Co2 Fe1 Ni1 Pd1 (space group P1̄), P-1 order with 60% unlike pairs by PET-OMat-S (machine-learned potential) → volume 12.0 Å³/atom
C22F14 (space group C2/m), at 2 GPa by optPBE-vdW → volume 11.3 Å³/atom; vs experiment: C22F14 (C2/m) at ambient pressure: volume = 12.50 Å³/atom (diffraction)
Sn2 Y1 Zn1 (space group P4/nmm), +3.6% uniaxial strain along [100] by PET-MAD-S 1.6 (machine-learned potential) → volume 23.6 Å³/atom
ScMnIr4 (space group F-43m) by SevenNet-0 (machine-learned potential) (remark: not the ground state) → volume 16.7 Å³/atom
Ir8 Ni1 (space group I4/mmm), -0.75% uniaxial strain along [100] by r2SCAN → volume 13.8 Å³/atom
Ge3 Nb2 Zr2 (space group C2/m), +2.25% biaxial strain in the (001) plane by r2SCAN → volume 19.1 Å³/atom
F6 Nb1 Sr1 (space group Fm3̄m), -1.2% uniaxial strain along [110] by LDA → volume 20.1 Å³/atom
Cr2Pd3Pt3 (space group Fmmm), spins alternating (100) planes by PBEsol → volume 14.3 Å³/atom
Al6 Cu1 Ni2 Pt3 (space group Cmmm) by PBEsol → volume 13.3 Å³/atom
Mo1 Nb2 Re1 Te8 (space group P3m1) by rVV10 → volume 27.4 Å³/atom
α-WB, +1.5% uniaxial strain along [100] by r2SCAN → volume 10.4 Å³/atom; vs experiment: unstrained WB (I41/amd): volume = 10.27 Å³/atom (diffraction)
N2 Ti1 Zr1 (space group C2) by r2SCAN → volume 10.9 Å³/atom